Computed values

beta-GaSe (P63/mmc)
functional: PBE+D3
calculated minimum direct energy gap: 0.753 eV
expt.: smallest direct gap 1.97 eV (powder, diffuse reflectance)

Na11Li3Mn2O9 (P3)
functional: PBE+U
maximum site-projected spin moment: 4.530 Bohr magnetons

2H-AlN, -2.4% uniaxial strain along [11-20]
functional: PBE+D3(BJ)
electron band mass: 0.36 m_e

zirconium manganese silicide (Zr3Mn8Si) (P3m1, No. 156), spins ferromagnetic
functional: DFT (PBEsol)
heat of formation: -0.2 eV per atom